First-principles data

formula; symmetry; case; method; remark; result; expt.
TaS2; -; 2D slab, +0.8% biaxial strain in its plane; GGA-PBEsol; -; "nearest-neighbor distance averaged over all atoms 2.465 Å; distance between the outermost atomic planes 3.096 Å; smallest first-neighbour distance of tantalum 2.465 Å; largest Ta–ligand distance in the first coordination shell 2.465 Å"; -
In3Ga3As5Sb; Cm, monoclinic; -; DFT-LDA; -; cell volume per atom 26 Å³ per atom; -
MnCoPdNi; Pmm2, orthorhombic; -1% biaxial strain in the (001) plane; WC; -; calculated band gap Eg 0.0 eV; -
K2Mn2Sb2O7; P-3m1; -; r²SCAN; -; highest spin moment of any atom 3.750 μB; -
Mn2Ni; P4/nmm, tetragonal; -; MACE-MPA-0 (machine-learned potential); -; cell volume per atom 11 Å³ per atom; -
Fe2Mn; P-3m1, trigonal; -; PET-OMat-S (machine-learned potential); "not the ground state; without LO-TO splitting"; maximum zone-center phonon frequency (no LO-TO splitting) 238 1/cm; -
LaTiTaO6; Pna21, orthorhombic; -; GGA-PBE; -; cell volume per atom 13 Å³ per atom; -
MoSSe; P63mc, hexagonal; +2.4% biaxial strain in the (0001) plane; rev-vdW-DF2; -; "energy difference ΔE with respect to the unstrained lattice 15.83 meV/atom; ⟨σ∥⟩ (tension positive) 5.239 GPa"; -
WC-type MoC; -; at 9 GPa; DFT-LDA; -; "electronic density of states near the Fermi level (within about 0.2 eV) 0.203 states/eV per atom; average Fermi velocity 5.893 10⁵ m/s"; -
Cu2O; Pn-3m; -; GGA-PBE; -; average electron effective mass 0.96 m0; electron mass = 0.98 m_e (cuprite, cyclotron resonance)
CaCeCuO4; Aem2; -0.5% biaxial strain in the (001) plane; DFT-LDA; -; "electronic density of states near the Fermi level (within about 0.4 eV) 0.363 states/eV per atom; energy difference ΔE with respect to the unstrained lattice 0.529 meV/atom; ⟨σ∥⟩ (tension positive) -1.173 GPa"; -
3C-SiC; F-43m, cubic; -0.75% uniaxial strain along [110]; Vashishta (force field); -; "energy difference ΔE with respect to the unstrained lattice 0.615 meV/atom; σ_uniaxial (tensile > 0) -2.543 GPa"; -
GdVO4; I41/amd; -; HSE; -; highest spin moment of any atom 6.846 μB; -
ordered W0.75Mo0.25O3; P4, tetragonal; -2% biaxial strain in the (001) plane; r²SCAN+rVV10; -; "hole effective mass (harmonic mean over directions) 1.122 m0; energy difference ΔE with respect to the unstrained lattice 7.620 meV/atom; ⟨σ∥⟩ (tension positive) -4.883 GPa"; -
Au2MgSiS4; I-42m, tetragonal; at 4 GPa; GGA-PBEsol; -; cell volume per atom 20 Å³ per atom; -
ordered Fe2Sb0.5As0.5; P4mm, tetragonal; -2.4% biaxial strain in the (110) plane; GGA-PBEsol; -; "electronic density of states near the Fermi level (within about 0.2 eV) 0.933 states/eV per atom; electron spin polarization in an energy window around EF -41.36 %; highest spin moment of any atom 2.403 μB; energy difference ΔE with respect to the unstrained lattice 13.55 meV/atom; ⟨σ∥⟩ (tension positive) -6.481 GPa"; -
rock-salt AgBr; Fm-3m, cubic; at 6 GPa; GGA-PBEsol; -; cell volume per atom 21 Å³ per atom; AgBr (Fm-3m) at ambient pressure: volume = 24.04 Å³/atom (diffraction)
simple cubic Ge; -; -; optB88-vdW; -; "DOS at the Fermi level 0.509 states/eV per atom; single-crystal elastic constant C44 11.01 GPa"; -
BaSn2P2; I4/mmm; -; RPBE; -; calculated band gap Eg 0.0 eV; -
RbBiRu2O6; P4/mmm, tetragonal; -; vdW-DF2; -; cell volume per atom 14 Å³ per atom; -
In3GaSe3S; P3m1; -; PET-OMAD-S+D3(BJ) (machine-learned potential); -; ΔHf -0.5 eV/atom; -
MgGeO3; Cm, monoclinic; -; r²SCAN; -; calculated lowest direct bandgap 0.648 eV; MgGeO3 (Pbca): optical gap = 5.68 eV (polycrystal, 295 K, diffuse reflectance)
TiMoN2; P63/mmc, hexagonal; -2% biaxial strain in the (0001) plane; DFT-LDA; -; cell volume per atom 9 Å³ per atom; -
NaMnVF6; P42nm, tetragonal; -; GGA-PBEsol; -; cell volume per atom 13 Å³ per atom; -